DFT results

Na2TlBiIBr5 in P1 was studied in r²SCAN, where its average distance from Br to its 4 nearest neighbors equals 3.064 angstrom. Within PBEsol, RbAsF4 in C2 is found to have a frequency of the highest optical mode at Γ in the computed cell of 627.1 1/cm. Zr2As in I4/mmm (external pressure of 4 GPa) was studied in HSE06, where its mean density of states in a window of roughly ±0.2 eV centred on E_F equals 0.477 states/eV per atom. Within PBEsol+DMFT, TiZn in Cmmm is found to have a largest long-lived d-shell local moment in the paramagnetic state of 0.197 Bohr magnetons, a largest equal-time local magnetic moment of any d shell of 1.745 Bohr magnetons and a quasiparticle mass renormalisation of 1.255. Within SevenNet-0 (machine-learned potential), Ba2CdTe2F2 in P-4m2 is found to have a G_VRH of 13.07 GPa, an E_Hill of 34.79 GPa, an elastic constant C11 of 57.80 GPa, an elastic constant C12 of 23.85 GPa, an elastic constant C13 of 26.70 GPa and an elastic constant C33 of 41.45 GPa. Within PBEsol, Ti3Cu2Al3 in P3m1 is found to have a transverse sound velocity v_t of the polycrystalline aggregate of 3.288 km s⁻¹ and an elastic Debye temperature θ_D of 439.9 K. Within MACE-MPA-0 (machine-learned potential), ordered Cs0.5Rb0.5ScO2 in P-6m2 is found to have a G_VRH of 52.46 GPa, an E_Hill of 133.0 GPa, an elastic constant C11 of 207.9 GPa, an elastic constant C12 of 67.99 GPa, an elastic constant C13 of 36.49 GPa and an elastic constant C33 of 169.8 GPa. Within r²SCAN, Na2AgRhCl6 in R3 is found to have a V/N of 25 A^3/atom. Within AM05, ordered Sr1.5Ca0.5Mg in P4/mmm is found to have a heat of formation of 0.0 eV atom⁻¹. Within HSE06, Hf5Al in Cmmm is found to have a heat of formation of -0.1 eV atom⁻¹. Within GW (G0W0 from r²SCAN), SnSiO4 in Cmmm (-3% biaxial strain in the (001) plane) is found to have a calculated E_g of 5.3 eV. ordered Ge0.1Si0.9 in R3m was studied in PET-MAD-S 1.6 (machine-learned potential), where its heat of formation equals 0.0 eV atom⁻¹. ScZrLiZn in P4mm was studied in PBEsol, where its heat of formation equals 0.0 eV atom⁻¹. ordered Mg0.2Zn0.8Se0.6Te0.4 in R3m was studied in r²SCAN+rVV10, where its direction-averaged hole mass m_h (harmonic mean) equals 0.369 m_0. Within PET-OMAD-S (machine-learned potential), La3YLu2Se3S3 in Cm (remark: without LO-TO splitting) is found to have a highest Γ-point phonon frequency of 277 1/cm. SrAg2Te2 in P-3m1 was studied in HSE06, where its V/N equals 30 A^3/atom. Sc2HfPt2 in P-3m1 was studied in r²SCAN, where its resistivity ρ at 300 K equals 33 μΩ-cm. platinum(II) sulfide in P4_2/mmc (uniaxially strained by -1.5% along [100], zero transverse strain) was studied in GFN1-xTB (tight binding) (remark: without LO-TO splitting), where its highest Γ-point phonon frequency equals 378 1/cm. Within PBEsol, KNaPbHgCl6 in R3 is found to have a transverse sound velocity v_t of the polycrystalline aggregate of 1.246 km s⁻¹ and an elastic Debye temperature θ_D of 137.4 K. Within PET-OMat-S (machine-learned potential), MgTiZn6 in P4/mmm is found to have a wavenumber of the lowest-lying optical phonon at the Brillouin zone centre (negative if imaginary) of 87.96 1/cm. lanthanum sulfide chloride in Pnma was studied in HISS+SOC, where its V/N equals 24 A^3/atom. Measurements on LaSCl (Pbcm) find a volume of 28.01 Å³/atom (diffraction). Within PET-MAD-S 1.6 (machine-learned potential), HgCu2S2Te in P3m1 is found to have a V/N of 22 A^3/atom. ordered Sr0.5Ca0.5AlSiO4F in C2 (under biaxial strain of -2.25% in the (010) plane) was studied in HSE06, where its calculated E_g equals 7.4 eV. Within HSE06, YAgOS in R-3m is found to have a calculated E_g of 2.1 eV. MgBe2N2 in P-3m1 was studied in MS2, where its calculated E_g equals 4.5 eV. Within r²SCAN, MgCuInTeS2 in Cm is found to have a frequency of the highest optical mode at Γ in the computed cell of 335.6 1/cm and an enthalpy of mixing ΔH_mix from the Cm end members MgCuInTe3 and MgCuInS3 of 20.22 meV atom⁻¹. Within PBEsol, rock-salt sodium fluoride in Fm-3m is found to have a V/N of 13 A^3/atom. Measurements on it find a volume of 12.44 Å³/atom (303 K, diffraction). Within r²SCAN, Ba2CoAgC in P4/mmm (external pressure of 6 GPa) is found to have a V/N of 23 A^3/atom. Within SevenNet-l3i5 (machine-learned potential), Fe2Co3Sn in P-3m1 (on the lattice of Fe2Co3Ge) (remark: without LO-TO splitting) is found to have a highest Γ-point phonon frequency of 305 1/cm. Within r²SCAN, Cu2GeS2Te in Imm2 is found to have a direction-averaged hole mass m_h (harmonic mean) of 0.240 m_0. Within LDA, ruthenium monoboride in P-6m2 is found to have a wavenumber of the lowest-lying optical phonon at the Brillouin zone centre (negative if imaginary) of 569.1 1/cm. Within HSE06, ordered In0.2Al0.8As0.2P0.2Sb0.6 in Cm is found to have an average distance from As to its 4 nearest neighbors of 2.509 angstrom and an average distance from P to its 4 nearest neighbors of 2.440 angstrom.